compound	symmetry	system	functional	volume [Å³ per atom]	experimental value
Na2AuBi	Cmcm	-	r2SCAN	26.5	-
beta-SeO2	Pmc21	-	r²SCAN+rVV10	13.9	SeO2 (P42/mbc): volume 14.75 Å³/atom (286 K, diffraction)
CuInGeSe4	I-4	-	r²SCAN+rVV10	25.1	-
ZnAlAsS	R3m	-	HSEsol	20.9	-
CaGe4O9	C2	-	r2SCAN	12.1	-
BaSrO2	R-3m	-	r²SCAN+rVV10	18.9	-
Ca2SnCl6	P-31m	-	r²SCAN+rVV10	28.1	-
K2BaMnV2O8	P-3m1	-	HSE06	14.9	volume 15.02 Å³/atom (293 K, diffraction)
Mg3Hg	P63/mmc	-	r2SCAN	21.5	volume 22.16 Å³/atom (diffraction)
HfTi3N4	Cmmm	-	r2SCAN	10.1	-
Fe	Fm-3m	-	r2SCAN	12.6	Fe (Im-3m): volume 11.70 Å³/atom (8 K, diffraction)
YCoGe2	Cmcm	-	r2SCAN	17.5	-
SrAlSi5O2N7	P1	-	r2SCAN	12.2	-
C6N4	P21/c	-	r²SCAN+D4	15.2	-
CaZr2O5	C2/c	no spin	r2SCAN	13.0	-
Ni2MnTe3	P21/m	-	r2SCAN	23.4	-
BaCoF6	R-3m	-	r²SCAN+U	13.6	-
Mn5FeCo6	Cmmm	-	r2SCAN	11.5	-
ThCr2Si2-type SrCo2Si2	-	-	r2SCAN	16.5	-
Ba2Sn2Bi	Immm	-	r2SCAN	37.5	-
BaMgCrF7	P21/c	-	r²SCAN+U	12.9	-
Ho2Th	P-3m1	-	r2SCAN	31.4	-
alpha-bismuth telluride	-	-	r²SCAN+rVV10	35.2	volume 33.95 Å³/atom (diffraction)
Cu3Mn3O8	P43212	-	r²SCAN+U	10.2	-
Ra2NF	R-3m	-	r2SCAN	25.4	-
Li2Mg3Si2	R3m	-	r2SCAN	18.3	-
ZrTiC	C2/m	-	r2SCAN	15.2	-
Mg8V5O16	P1	-	r²SCAN+U	10.1	-
AgGa5S8	P-42m	-	HSE06	22.2	-
YS2 (yttrium disulfide)	P21/c	-	r²SCANh	20.2	-
Ti2NbC	C2/m	-	r2SCAN	14.3	-
CaMgF4	P2/c	-	r2SCAN	12.3	-